Simulation summary

| Compound | Symmetry | System | lab value | Theory | Remark | Cell volume per atom [Å³ per atom] |
|---|---|---|---|---|---|---|
| AlSb | Cmcm | - | AlSb (F-43m): volume 28.86 Å³/atom (diffraction) | PET-OMat-S (machine-learned potential) | - | 24.7 |
| Sc2FeSe4 | Fd-3m | - | - | PET-OMat-S (machine-learned potential) | - | 24.0 |
| Cu2Cl3 | R-3c | - | - | LDA | - | 16.9 |
| Ga3AlO6 | R32 | ordered R32 structure with 38% unlike-atom pairs | - | MACE-MPA-0 (machine-learned potential) | - | 9.6 |
| InAuO | Cmme | - | - | BLYP | - | 23.5 |
| CoPtNi3Al3 | Pm | - | - | GGA-PBEsol | - | 11.9 |
| Mo3ReS8 | Pm | (001) in-plane biaxial strain of +0.8% | - | PBE+D3(BJ) | - | 17.3 |
| WPbS2Se2 | P3m1 | - | - | rev-vdW-DF2 | - | 22.5 |
| LiAu3 | I4/mmm | - | LiAu3 (Pm-3m): volume 15.68 Å³/atom (diffraction) | PET-MAD-S 1.6 (machine-learned potential) | - | 16.6 |
| potassium fluoride (KF) | Fm-3m | uniaxially strained by +1% along [001] | unstrained KF (Fm-3m): volume 19.11 Å³/atom (diffraction) | PET-OMAD-S+D3(BJ) (machine-learned potential) | - | 18.0 |
| TiGeSi | F222 | - | - | PET-OMat-S (machine-learned potential) | - | 15.2 |
| Hg2SSe | R-3m | - | - | PW91 | - | 23.2 |
| CdHgZnTe3 | Imm2 | - | - | SevenNet-l3i5 (machine-learned potential) | - | 34.2 |
| matlockite-type SrFBr | - | - | - | GGA-PBEsol | - | 21.3 |
| MnFeNi6 | P4/mmm | +1% biaxial strain in the (001) plane | - | MEAM (force field) | - | 11.4 |
| wurtzite cadmium(II) telluride | P63mc | - | CdTe (F-43m): volume 34.01 Å³/atom (diffraction) | r²SCAN | - | 35.3 |
| TlAlSSe | R3m | (0001) in-plane biaxial strain of +1.5% | - | PET-OMat-S (machine-learned potential) | - | 23.3 |
| LaY | P-6m2 | at 4 GPa | - | LDA | - | 28.6 |
| AgLiCl2 | R-3m | -0.5% uniaxial strain along [0001] | - | GGA-PBEsol | - | 18.5 |
| ScAlN2 | R-3m | (0001) in-plane biaxial strain of +2% | - | CHGNet 0.3.0+D3(BJ) (machine-learned potential) | - | 9.9 |
| GaGeSbSe4 | I-4m2 | - | - | CHGNet 0.3.0 (machine-learned potential) | - | 25.2 |
| SnGeSi2O8 | P2/m | - | - | GGA-PBE | - | 9.5 |
| Li6AsO5Cl | F-43m | - | - | rSCAN | - | 11.5 |
| Ca3AsP | Pm-3m | - | - | LDA+SOC | - | 29.7 |
| Hf2Zr2C3N | R-3m | -1% biaxial strain in the (0001) plane | - | PET-OMat-S (machine-learned potential) | - | 12.4 |
| CuIn | R-3m | under an applied pressure of 20 GPa | - | r²SCAN | - | 15.1 |
| In2AlAs2Sb | Imm2 | uniaxially strained by -2% along [001] | - | PBE+D3 | - | 28.7 |
| HfWMo2N4 | C2/m | - | - | r²SCAN | - | 10.5 |
| Mn3Cu7Sb3 | P63/m | - | - | GGA-PBE | - | 15.1 |
| ScGa2AlN4 | Pm | uniaxially strained by +2% along [010] | - | GGA-PBE | - | 12.3 |
| trigonal elemental selenium | P3221 | - | volume 27.10 Å³/atom (diffraction) | r2SCAN+D4 | doubtful: it relaxed to a cell whose proportions differ from the given one's by over 8% | 27.3 |
| hcp elemental magnesium | - | - | volume 23.79 Å³/atom (diffraction) | r²SCAN | - | 22.4 |